- rhombohedral SnAl₂SrO₆ [No. 155]: DFT (PBE) (remark: doubtful) direction-averaged hole mass mh (harmonic mean) 2.210 m_0
- PtB [P63/mmc]: PET-OMAD-S (machine-learned potential) volume 10.9 Å3/atom [experimental value: volume = 9.91 Å³/atom (diffraction)]
- C, sheet, -0.8% biaxial strain in its plane: DFT (r2SCAN) E_strain 4.723 meV atom⁻¹, mean in-plane 2D stress (positive = tensile) -3.575 N/m
- rhombohedral CdSnAs₂ (cadmium tin arsenide) [No. 166]: PBE+D2 volume 21.9 Å3/atom
- WHf3S4Te4 [P3m1]: rVV10 volume 25.0 Å3/atom
- orthorhombic Ni₂Co₂Ti₃Si₅ [No. 25], +3% equibiaxial strain in (001): DFT (PBE) electronic DOS in a window of about ±0.4 eV centered on the Fermi energy 0.466 states/eV per atom, E_strain 19.14 meV atom⁻¹, average in-plane normal stress (+ tensile, − compressive) 6.917 GPa
- orthorhombic ordered Ga₀.₅Al₀.₅P₀.₅As₀.₅ [No. 25], uniaxial strain ∥ [010]: -2.4%, transverse dimensions constant: DFT (PBEsol) (remark: doubtful) low-frequency dielectric constant 12.2
- orthorhombic Hf₃GeO₈ [No. 65], under 3 GPa pressure: PET-OMat-S (machine-learned potential) volume 10.4 Å3/atom
- orthorhombic ordered Hf₀.₅Ti₀.₅O₂ [No. 26], -1.5% equibiaxial strain in (100): PET-OMAD-S (machine-learned potential) volume 17.8 Å3/atom
- tetragonal Ga₂AuCuSe₄ [No. 82]: SevenNet-l3i5 (machine-learned potential) bulk modulus B0 57 GPa
- Lu2Si3N4O3 [P-421m]: DFT (PBE) volume 11.7 Å3/atom
- hexagonal ReWS₂Te₂ [No. 187]: DFT (r2SCAN) electronic DOS in a window of about ±0.2 eV centered on the Fermi energy 0.302 states/eV per atom
- trigonal NbSiC₂ [No. 156], -1.5% axial strain in the [11̄00] direction: DFT (PBEsol) computed energy gap 0.00 eV
- orthorhombic PtSi (platinum silicide) [No. 59], fixed NiSi cell: DFT (PBE) computed energy gap 0.00 eV [experimental value: unstrained PtSi (phase not stated): band gap = 0 eV (metallic, no gap)]
- zinc-blende Si₀.₅Ge₀.₅ [No. 216]: DFT (PBEsol) formation enthalpy 0.03 eV atom⁻¹
- monoclinic Bi₂Zn₃S₂Cl₈ [No. 12]: r2SCAN+rVV10 electron band mass 0.76 m_0